DFT results

Formula  Space group  System  Functional  Result  expt.
alpha-phosphorus(V) nitride  C2/c  N-site Si (site 3 of 3), substituted fraction x = 1/30  DFT-HSE06  unit cell dimension a 8.206 Å; unit-cell parameter b 5.875 Å; cell parameter along the c axis 9.219 Å; mean dopant-site bond length (CN = 3) 2.142 Å; ΔV/V (per-atom volumes) 2.224 %  -
L21 InPd₂Tm  -  In-site Cd, dopant: Cd, 25%  DFT-PBEsol  unit cell dimension a 6.664 Å; mean dopant-site bond length (CN = 8) 2.899 Å; ΔV/V (per-atom volumes) -0.251 %  -
Zn₅Hg₂Se₂Te₅  P1  Hg-site Bi (next to 4 Te), substituted fraction x = 1/4  DFT-r2SCAN  unit cell dimension a 4.293 Å; unit-cell parameter b 7.496 Å; cell parameter along the c axis 13.17 Å; mean dopant-site bond length (CN = 4) 3.094 Å; ΔV/V (per-atom volumes) 1.228 %  -
rhombohedral BaTiO3  R3m  -  DFT-r2SCAN  unit cell dimension a 5.680 Å; cell parameter along the c axis 6.994 Å  a = 5.655, c = 6.953 Å (diffraction)
Al₆CuNi₃Pt₂  Amm2  Pt-site Fe (next to 8 Al, 1 Cu, 1 Ni and 4 Pt), substituted fraction x = 1/4  DFT-PBEsol  unit cell dimension a 2.937 Å; unit-cell parameter b 5.884 Å; cell parameter along the c axis 17.41 Å; mean dopant-site bond length (CN = 14) 2.718 Å; ΔV/V (per-atom volumes) -1.983 %  -
chalcopyrite cadmium tin diarsenide  -  -  DFT-r2SCAN  unit cell dimension a 6.153 Å; cell parameter along the c axis 12.00 Å  a = 6.094, c = 11.918 Å (chalcopyrite, x-ray diffraction)
L12 Ni3Fe  Pm-3m  Pb substituting for Ni, 1 in 24  DFT-PBEsol  unit cell dimension a 3.531 Å; mean dopant-site bond length (CN = 12) 2.607 Å; ΔV/V (per-atom volumes) 3.773 %  -
ζ-Sn₃Cu₁₀  P6₃/m  Cu-site Ag (site 2 of 4), substituted fraction x = 1/20  DFT-r2SCAN  unit cell dimension a 7.327 Å; cell parameter along the c axis 7.894 Å; mean dopant-site bond length (CN = 11) 2.713 Å; ΔV/V (per-atom volumes) 1.887 %  -
zirconium pyrovanadate  Pa3̄  O-site Br (next to 1 V), substituted fraction x = 1/28  DFT-HSE06  unit cell dimension a 8.941 Å; average distance from the impurity site to its closest neighbour 2.373 Å; ΔV/V (per-atom volumes) 1.754 %  -
ikunolite (Bi₄S₃)  -  S-site Se (6-fold site), substituted fraction x = 1/12  r2SCAN+D3(BJ)  unit cell dimension a 4.169 Å; cell parameter along the c axis 39.98 Å; mean dopant-site bond length (CN = 6) 3.030 Å; ΔV/V (per-atom volumes) 0.500 %  -
α-stannous sulfide  -  Sn-site Pd, substituted fraction x = 1/16  DFT-HSE06  unit cell dimension a 11.06 Å; unit-cell parameter b 3.959 Å; cell parameter along the c axis 4.565 Å; mean dopant-site bond length (CN = 3) 2.346 Å; ΔV/V (per-atom volumes) -1.441 %  -
delafossite silver aluminium oxide  R3̄m  Al-site Ru, substituted fraction x = 1/7  DFT-HSE06  unit cell dimension a 2.922 Å; cell parameter along the c axis 18.35 Å; mean dopant-site bond length (CN = 6) 2.046 Å; ΔV/V (per-atom volumes) 2.410 %  -